Computed values

Compound, Symmetry, Case, experiment, Method, Volume [Å³ per atom]
BaSrRu2O6, Fm-3m, (111) plane strained biaxially by -0.5%, -, DFT (PBEsol), 12.3
ordered Sn0.125Si0.375Ge0.5, Amm2, -, -, DFT (PBE), 23.9
MoSiC2, P6_3mc, "P3m1-type order, 50% pairs of dissimilar atoms", -, DFT (PBE), 11.7
anatase (TiO2), -, (100) plane strained biaxially by +1.5%, "unstrained TiO2 (I41/amd): volume 11.35 Å³/atom (298 K, diffraction)", Buckingham (force field), 11.6
BiAlO3, R-3c, -, -, MACE-MPA-0+D3(BJ) (machine-learned potential), 10.9
PbSi7C8, P3m1, at 5 GPa, -, PET-OMat-S (machine-learned potential), 11.1
SnSi2O6, C222, -, -, SevenNet-l3i5 (machine-learned potential), 16.5
CuNiF4, Cmmm, +1.5% strain applied along the [100] axis, -, PET-OMat-S (machine-learned potential), 11.7
Sc3LaN, Pm-3m, -, -, MACE-MPA-0 (machine-learned potential), 20.8
InGaO3, Cm, -, InGaO3 (P63/mmc): volume 11.42 Å³/atom (diffraction), PET-OMat-S+D3(BJ) (machine-learned potential), 12.4
tetragonal Ta5Si3, -, (110) plane strained biaxially by +0.5%, unstrained Ta5Si3 (I4/mcm): volume 15.44 Å³/atom (diffraction), DFT (PBEsol), 15.8
Mg10GaBi, C2, -, -, DFT (PBE), 23.0